Measurements on Pb2MnO4 (P-421c) find a = 12.773, c = 5.142 Å (diffraction). At the rVV10 level, Pb2MnO4 in P-421c shows a lattice constant a of 12.953 Å and a lattice constant c of 5.221 Å. Measurements on MgH2 (P42/mnm) find a = 4.517, c = 3.022 Å (rutile, tetragonal, 300 K, synchrotron powder XRD). At the LAK level, alpha-MgH2 in P42/mnm shows a lattice constant a of 4.502 Å and a lattice constant c of 2.980 Å. In the lab, Cu3Mg(OH)6Cl2 (P-3m1) shows a = 6.273, c = 5.747 Å (293 K, diffraction). According to revPBE, Cu3Mg(OH)6Cl2 in P-3m1 has a lattice constant a of 6.409 Å and a lattice constant c of 5.953 Å. In experiments on CdSO4 (Pmn21), a = 6.558, b = 4.698, c = 4.719 Å (diffraction, on the paper's own axes). According to r2SCAN, alpha-cadmium sulfate in Pmn21, #31 has a lattice constant a of 6.579 Å and a lattice constant b of 4.710 Å.